First-principles data

| crystal | symmetry | system | observed | functional | result |
|---|---|---|---|---|---|
| Sr2RuNbO6 | I4/m | +0.8% biaxial strain in the (001) plane | - | DFT-r2SCAN | calculated electronic band gap 0.00 eV |
| cuprite copper(I) oxide | - | (001)-plane biaxial strain: +2.4% | unstrained Cu2O (cuprite, Pn-3m): band gap 2.0 eV | HSEsol | calculated smallest valence-to-conduction band gap at the same k-point 1.895 eV |
| indium(I) bromide | Cmcm | at 3 GPa | InBr (Cmcm): a = 4.46, b = 12.39, c = 4.73 Å (diffraction, on the paper's own axes); InBr (orthorhombic, Cmcm) at ambient pressure: density 4.96 g/cm³ (298 K) | DFT-r2SCAN | cell parameter a 4.401 Å; b 11.89 Å; cell length c 4.414 Å; density 5.601 g/cm^3; mean nearest-neighbor separation 2.953 Å; shortest center-to-vertex distance in the Br coordination polyhedron 2.953 Å |
| AuHO | Aem2 | (100)-plane biaxial strain: -1.6% | - | r2SCAN+D3(BJ) | average volume per atom 12.1 Å³/atom |
| Ta₃VO₁₀ | Pm | - | - | DFT-r2SCAN | average volume per atom 13.4 Å³/atom |
| Sn2GeSi | Pm | - | - | DFT-PBE | cell parameter a 7.512 Å; b 4.338 Å; cell length c 10.64 Å; density 4.857 g/cm^3; mean nearest-neighbor separation 2.550 Å; conventional unit-cell parameter β 90.23 deg |
| tantalum arsenide | I4₁md | in the unit cell of TaP | - | PET-MAD-S 1.6+D3(BJ) (machine-learned potential) | GH 141.5 GPa; Hill Young's modulus EH 364.5 GPa; c11 468.0 GPa; c12 228.7 GPa; c13 202.3 GPa; c33 395.0 GPa |
| Cs₂ZrBr₃I₃ | R3m | under biaxial strain of +3% in the (0001) plane, other dimensions fixed | - | DFT-PBEsol | harmonic mean of the directional hole effective masses 0.804 m₀; energy difference ΔE with respect to the unstrained lattice 4.631 meV/atom; mean biaxial stress (tension positive) 0.564 GPa |